{"formula": "BiInS3", "sg": "No. 62", "xc": "r2SCAN+rVV10", "mean atomic volume [Å³ per atom]": 23.9}
{"formula": "olivine magnesium orthosilicate", "xc": "DFT (r2SCAN)", "mean atomic volume [Å³ per atom]": 10.3, "lab value": "volume 10.31 Å³/atom (77 K, diffraction)"}
{"formula": "AlCrTaO6", "sg": "No. 102", "xc": "DFT (r2SCAN)", "mean atomic volume [Å³ per atom]": 10.0}
{"formula": "vanadium sesquisulfide", "sg": "No. 11", "xc": "DFT (r2SCAN)", "mean atomic volume [Å³ per atom]": 17.2}
{"formula": "Mo3S2Se2", "sg": "No. 148", "case": "random alloy", "xc": "DFT (r2SCAN)", "mean atomic volume [Å³ per atom]": 20.7}
{"formula": "MnIn2Se2S2", "sg": "No. 160", "xc": "r2SCAN+rVV10", "mean atomic volume [Å³ per atom]": 24.8}
{"formula": "rock-salt praseodymium arsenide", "xc": "r2SCAN+rVV10", "mean atomic volume [Å³ per atom]": 27.9, "lab value": "volume 26.96 Å³/atom (diffraction)"}
{"formula": "TaP2Se6", "sg": "No. 146", "xc": "r2SCAN+rVV10", "mean atomic volume [Å³ per atom]": 24.9}
{"formula": "Cu2ZnSiSe2.5S1.5", "sg": "Pmn21", "case": "random alloy", "xc": "DFT (r2SCAN)", "mean atomic volume [Å³ per atom]": 19.9}
{"formula": "PtSe2", "sg": "R-3m", "xc": "r2SCAN+rVV10", "mean atomic volume [Å³ per atom]": 22.0, "lab value": "PtSe2 (P-3m1): volume 20.18 Å³/atom (diffraction)"}
{"formula": "SrCrP2O7", "sg": "No. 14", "xc": "r2SCAN+U", "mean atomic volume [Å³ per atom]": 12.9, "lab value": "volume 12.87 Å³/atom (293 K, diffraction)"}
{"formula": "Ba6ZrO8", "sg": "No. 225", "xc": "DFT (r2SCAN)", "mean atomic volume [Å³ per atom]": 20.9}
{"formula": "ThPt2Si2", "sg": "No. 129", "xc": "DFT (r2SCAN)", "mean atomic volume [Å³ per atom]": 17.9}
{"formula": "α-TeO2", "sg": "P41212", "xc": "DFT (r2SCAN)", "mean atomic volume [Å³ per atom]": 15.1, "lab value": "volume 14.70 Å³/atom (diffraction)"}
{"formula": "FeSi0.267Co0.733", "sg": "No. 221", "case": "random alloy", "xc": "DFT (r2SCAN)", "mean atomic volume [Å³ per atom]": 11.3}
{"formula": "La5Ir2O12", "sg": "No. 12", "xc": "DFT (r2SCAN)", "mean atomic volume [Å³ per atom]": 15.4}